crystal  symmetry  case  theory  remark  result  expt.
tetragonal ordered Sc0.25Ga0.5Al0.25N  P-42m, No. 111  +1% (001) biaxial strain  GW (G0W0 from PBEsol)  -  calculated band-gap energy 3.67 eV  -
orthorhombic ordered Cd0.5Zn0.5S0.5Se0.5  Pmm2, No. 25  +2% equibiaxial strain in (010), other strain components zero  GGA-PBE  doubtful  mean high-frequency relative permittivity 7.116; direction-averaged n(0) 2.668  -
orthorhombic iron digermanide  Fmmm, No. 69  -  GGA-PBEsol  -  V/N 13.8 Å³/atom  -
orthorhombic MgCuSSe  Pmm2, No. 25  -  PET-OMat-S (machine-learned potential)  -  V/N 22.0 Å³/atom  -
molybdenum diselenide  -  freestanding sheet  PET-MAD-S 1.6 (machine-learned potential)  -  lowest optical phonon frequency at Γ (imaginary shown as negative) 156.5 1/cm  -
trigonal ordered Na0.75Li0.25S  P3m1, No. 156  +2% (0001) biaxial strain  GGA-PBEsol  -  a 4.432 Å; c-axis length 19.76 Å; ρ 2.018 g/cc; average nearest-neighbor distance ⟨dNN⟩ 2.504 Å; d_min(Na–first shell) 2.778 Å; longest Na–neighbour distance in the first coordination sphere 2.937 Å  -
SnGe7Si4  P3m1  +3% biaxial strain in the (0001) plane  GGA-PBEsol  -  ΔE vs. the undeformed cell 19.91 meV per atom; ⟨σ∥⟩ (tension positive) 4.558 GPa  -
tetragonal BaSnHf2O6  P4/mmm, No. 123  -  GGA-PBE  -  V/N 14.5 Å³/atom  -
tetragonal ordered Cd0.5Hg0.5Te  P-4m2, No. 115  -  GGA-PBEsol  -  ρ 6.827 g/cc; average nearest-neighbor distance ⟨dNN⟩ 2.818 Å; a 4.610 Å; c-axis length 6.503 Å; mean Te-site bond distance (CN = 4) 2.821 Å  -
orthorhombic ordered Al0.5In0.5N  Pmma, No. 51  -  DFT-LDA  doubtful: it includes the strain energy of another functional's geometry  E_form -0.37 eV per atom  -
O2-lithium cobalt oxide  P6_3mc, No. 186  -  GGA-PBEsol  doubtful  total (electronic + ionic) dielectric constant 15.7  -
tetragonal Sr2CaV2O7  I4/mmm, No. 139  -  r²SCAN  -  total magnetic moment per atom 0.00 μB/atom  -
trigonal GaAlBN3  P3m1, No. 156  -  MACE-MPA-0 (machine-learned potential)  without LO-TO splitting  highest phonon wavenumber at q = 0 (without LO–TO splitting) 1007 1/cm  -
rhombohedral AlB4N4P  R3m, No. 160  +1.5% equibiaxial strain in (0001), other strain components zero  GFN1-xTB (tight binding)  doubtful: the gap is so narrow that the bands may be crossed or inverted  calculated Eg^dir 0.053 eV  -
NaOH  Pbcm  +1.5% biaxial strain in the (010) plane  mBJ  -  electron band mass 0.59 m0  -
tetragonal chromium monoboride  -  -  CHGNet 0.3.0 (machine-learned potential)  -  V/N 8.3 Å³/atom  CrB (Cmcm): volume 8.50 Å³/atom (diffraction)